* La2GaCoO6 [R-3], on the lattice of La2InGaO6: LDA+U largest atomic spin magnetic moment 3.046 μ_B
* LaAgNiZn [#160]: HSE06 electronic DOS in a window of about ±0.2 eV centered on the Fermi energy 0.497 states/eV per atom, ⟨vF⟩ 5.636 10⁵ m/s, Hill-averaged shear modulus GH 23.46 GPa, E_Hill 63.47 GPa, C11 111.4 GPa, C12 62.01 GPa
* LaYGaSi [#216]: HSE12 electronic DOS in a window of about ±0.2 eV centered on the Fermi energy 0.434 states/eV per atom, ⟨vF⟩ 6.155 10⁵ m/s, C11 53.70 GPa, C12 72.73 GPa, C44 21.23 GPa
* KGaGe [#194]: r²SCAN+D3(BJ) volume per atom 27.3 A^3/atom
* B1 CdS, (110) in-plane biaxial strain of -0.5%: PBEsol lowest zone-center optical phonon frequency (negative if imaginary) 142.0 cm^-1
* Na3MoO3F3 [#146]: PBEsol static εr 6.6
* α-PbO2-type SiO2: QSGW calculated Eg (direct) 9.876 eV [lab value: SiO2 (P42/mnm): optical gap 8.75 eV (single crystal, 290 K, optical absorption threshold)]
* CsBiS2 [R-3m]: vdW-DF2 lowest zone-center optical phonon frequency (negative if imaginary) 38.76 cm^-1
* GeSi9 [#44]: PET-OMAD-S (machine-learned potential) (remark: without LO-TO splitting) highest-frequency Γ mode without LO–TO splitting 500 cm^-1
* YZnNiSn2 [I-4m2]: mTASK calculated Eg 0.00 eV
* SrInGeH [#156]: LAK E_form -0.44 eV per atom
* FeNbF6 [#225]: r2SCAN (remark: doubtful: the run may have ended in a false, metastable or unconverged electronic or spin state) lowest zone-center optical phonon frequency (negative if imaginary) -878.3 cm^-1
* LaNi3Cu2 [#191]: HISS+SOC calculated Eg 0.00 eV [lab value: band gap 0 eV (Haucke compound, a metal, no gap)]
* NbRu2Zn [#225], at 10 GPa: HISS lowest zone-center optical phonon frequency (negative if imaginary) 204.2 cm^-1
* Ti3Se2 [#139], fixed Hf3Se2 cell: HSE06 calculated Eg 0.00 eV
* CuPtAl2 [Cmmm]: r²SCAN+SOC volume per atom 13.7 A^3/atom